First-principles data

| crystal | symmetry | system | functional | result | measured |
|---|---|---|---|---|---|
| rhombohedral Ge₉Si | R3m, No. 160 | -3.6% (0001) biaxial strain | GGA-PBEsol | lattice constant a 3.851 Å; lattice constant c 49.58 Å; density 5.333 g/cm³; mean distance to the nearest neighbour 2.388 Å; shortest distance from Si to its first shell of neighbours 2.370 Å; longest distance from Si to its first shell of neighbours 2.391 Å | - |
| monoclinic WTi₂VO₈ | C2/m, No. 12 | +0.5% (010) biaxial strain | GGA-PBE | lattice constant a 9.444 Å; lattice constant b 5.913 Å; lattice constant c 4.722 Å; density 5.776 g/cm³; mean distance to the nearest neighbour 1.960 Å; shortest distance from O to its first shell of neighbours 1.940 Å | - |
| monoclinic TaWSi₄ | C2/m, No. 12 | - | GGA-PBE | lattice constant a 8.656 Å; lattice constant b 3.258 Å; lattice constant c 6.520 Å; density 9.298 g/cm³; mean distance to the nearest neighbour 2.650 Å; β of the conventional cell 112.0 ° | - |
| trigonal In₃GaSe₃S | P3m1, No. 156 | -3% (0001) biaxial strain | PBE+D3(BJ) | lattice constant a 3.811 Å; lattice constant c 16.68 Å; density 5.406 g/cm³; mean distance to the nearest neighbour 2.558 Å; shortest distance from In to its first shell of neighbours 2.520 Å; longest distance from In to its first shell of neighbours 2.779 Å | - |
| trigonal Ge₂Si | P3m1, No. 156 | -0.75% uniaxial strain parallel to [11-20] | GGA-PBEsol | lattice constant a 3.960 Å; lattice constant c 19.39 Å; density 4.394 g/cm³; mean distance to the nearest neighbour 2.409 Å; shortest distance from Si to its first shell of neighbours 2.393 Å; longest distance from Si to its first shell of neighbours 2.418 Å | - |
| hexagonal NbWS₄ | P-6m2, No. 187 | +2% (0001) biaxial strain | PBE+D3(BJ) | lattice constant a 3.288 Å; lattice constant c 11.94 Å; density 6.017 g/cm³; mean distance to the nearest neighbour 2.449 Å; shortest distance from Nb to its first shell of neighbours 2.462 Å; longest distance from Nb to its first shell of neighbours 2.462 Å | - |
| rhombohedral ScGaZnO₄ | R3m, No. 160 | -4.5% uniaxial strain parallel to [11-20] | GGA-PBE | lattice constant a 3.319 Å; lattice constant c 26.18 Å; density 5.032 g/cm³; mean distance to the nearest neighbour 1.980 Å; shortest distance from Zn to its first shell of neighbours 1.978 Å; longest distance from Zn to its first shell of neighbours 2.005 Å | - |
| ZnCdSe2 | P3m1 | - | GGA-PBE | lattice constant a 4.198 Å; lattice constant c 13.88 Å; density 5.261 g/cm³; mean distance to the nearest neighbour 2.548 Å; shortest distance from Zn to its first shell of neighbours 2.481 Å; longest distance from Zn to its first shell of neighbours 2.542 Å | - |
| tetragonal Co₃Cu | I4/mmm, No. 139 | - | GGA-PBEsol | lattice constant a 3.505 Å; lattice constant c 6.991 Å; density 9.296 g/cm³; mean distance to the nearest neighbour 2.475 Å; shortest distance from Co to its first shell of neighbours 2.475 Å; longest distance from Co to its first shell of neighbours 2.478 Å | - |
| rhombohedral Zr₃Mo₃GaSn | R3, No. 146 | 6 GPa | GGA-PBEsol | lattice constant a 7.342 Å; lattice constant c 8.883 Å; density 9.010 g/cm³; mean distance to the nearest neighbour 2.611 Å; shortest distance from Sn to its first shell of neighbours 2.855 Å; longest distance from Sn to its first shell of neighbours 2.963 Å | - |
| rhombohedral TiNb₄C₂N₃ | R-3m, No. 166 | 2.5 GPa | GGA-PBE | lattice constant a 3.110 Å; lattice constant c 38.28 Å; density 7.544 g/cm³; mean distance to the nearest neighbour 2.193 Å; shortest distance from N to its first shell of neighbours 2.199 Å; longest distance from N to its first shell of neighbours 2.239 Å | - |
| tetragonal CdZnO₂ | P-4m2, No. 115 | - | GGA-PBEsol | lattice constant a 3.366 Å; lattice constant c 4.906 Å; density 6.268 g/cm³; mean distance to the nearest neighbour 2.036 Å; shortest distance from Cd to its first shell of neighbours 2.189 Å; longest distance from Cd to its first shell of neighbours 2.189 Å | - |
| monoclinic MoCrSb₄ | P2, No. 3 | -1% (010) biaxial strain | GGA-PBE | lattice constant a 6.089 Å; lattice constant b 3.321 Å; lattice constant c 6.937 Å; density 7.518 g/cm³; mean distance to the nearest neighbour 2.713 Å; shortest distance from Cr to its first shell of neighbours 2.703 Å | - |
| TaPF | P3m1 | +1% uniaxial strain along [1-100] | PBE+D3(BJ) | lattice constant a 3.260 Å; lattice constant c 5.426 Å; density 7.722 g/cm³; mean distance to the nearest neighbour 2.328 Å; shortest distance from P to its first shell of neighbours 2.434 Å; longest distance from P to its first shell of neighbours 2.435 Å | - |
| orthorhombic Ti₃Ni₃Ga₂B | Amm2, No. 38 | - | GGA-PBEsol | lattice constant a 2.992 Å; lattice constant b 11.47 Å; lattice constant c 6.621 Å; density 6.867 g/cm³; mean distance to the nearest neighbour 2.317 Å | - |
| β-AgBiSe₂ | - | +1.5% uniaxial strain parallel to [0001] | GGA-PBE | lattice constant a 4.178 Å; lattice constant c 20.16 Å; density 7.761 g/cm³; mean distance to the nearest neighbour 2.918 Å; shortest distance from Ag to its first shell of neighbours 2.895 Å; longest distance from Ag to its first shell of neighbours 2.895 Å | unstrained AgBiSe2 (P-3m1): density 7.95 g/cm³ (300 K, X-ray density); unstrained AgBiSe2 (R-3m): a = 4.165, c = 19.793 Å (diffraction) |
| 2H-GaAs | - | +3% (0001) biaxial strain | GGA-PBE | lattice constant a 4.173 Å; lattice constant c 6.616 Å; density 4.815 g/cm³; mean distance to the nearest neighbour 2.507 Å; shortest distance from Ga to its first shell of neighbours 2.507 Å; longest distance from Ga to its first shell of neighbours 2.539 Å | unstrained GaAs (P63mc): a = 3.989, c = 6.564 Å (powder); unstrained GaAs (zincblende, F-43m): density 5.316 g/cm³ (300 K) |
| hexagonal FeSe | P6₃/mmc, No. 194 | +1.5% uniaxial strain parallel to [1-100] | GGA-PBEsol | lattice constant a 3.764 Å; lattice constant c 4.894 Å; density 7.542 g/cm³; mean distance to the nearest neighbour 2.461 Å; shortest distance from Fe to its first shell of neighbours 2.447 Å; longest distance from Fe to its first shell of neighbours 2.499 Å | unstrained FeSe (NiAs type, P63/mmc): a = 3.62, c = 5.92 Å (298 K); unstrained FeSe (hexagonal, P63/mmc): density 6.7 g/cm³ (298 K) |
| cubic Sc₂Ge₂O₇ | Fd-3m, No. 227 | +1.6% (111) biaxial strain | GGA-PBEsol | lattice constant a 9.686 Å; density 5.078 g/cm³; mean distance to the nearest neighbour 1.941 Å; shortest distance from Ge to its first shell of neighbours 1.869 Å; longest distance from Ge to its first shell of neighbours 1.908 Å; strain normal to the (111) plane -1.207 % | - |
| hexagonal NbMo₂ReS₈ | P-6m2, No. 187 | - | PBE+D3(BJ) | lattice constant a 3.203 Å; lattice constant c 23.72 Å; density 5.732 g/cm³; mean distance to the nearest neighbour 2.413 Å; shortest distance from Re to its first shell of neighbours 2.386 Å; longest distance from Re to its first shell of neighbours 2.386 Å | - |
| tetragonal BaTi₂FeF₁₁ | I4/m, No. 87 | - | PBE+U | lattice constant a 8.095 Å; lattice constant c 11.37 Å | - |
| hexagonal Ti₃AlC₂ | P6₃/mmc, No. 194 | +1.5% (0001) biaxial strain | GGA-PBEsol | lattice constant a 3.097 Å; lattice constant c 18.38 Å; density 4.234 g/cm³; mean distance to the nearest neighbour 2.230 Å; shortest distance from C to its first shell of neighbours 2.074 Å; longest distance from C to its first shell of neighbours 2.196 Å | unstrained Ti3AlC2 (312 MAX phase, P63/mmc): density 4.2 g/cm³; unstrained Ti3AlC2 (P63/mmc): a = 3.079, c = 18.589 Å (polycrystal, Rietveld refinement) |
| monoclinic Co₄HfZrSi₄ | C2/m, No. 12 | -2% uniaxial strain parallel to [100] | GGA-PBEsol | lattice constant a 10.06 Å; lattice constant b 3.729 Å; lattice constant c 7.429 Å; density 7.870 g/cm³; mean distance to the nearest neighbour 2.338 Å; shortest distance from Co to its first shell of neighbours 2.208 Å | - |
| rock-salt ZrP | - | 7.5 GPa | r²SCAN | lattice constant a 5.206 Å; density 5.752 g/cm³; mean distance to the nearest neighbour 2.603 Å; shortest distance from P to its first shell of neighbours 2.603 Å; longest distance from P to its first shell of neighbours 2.603 Å; change in volume -4.686 % | ZrP (α, Fm-3m) at ambient pressure: density 5.43 g/cm³ (X-ray); ZrP (α, NaCl type, Fm-3m) at ambient pressure: a = 5.244 Å (may contain oxygen) |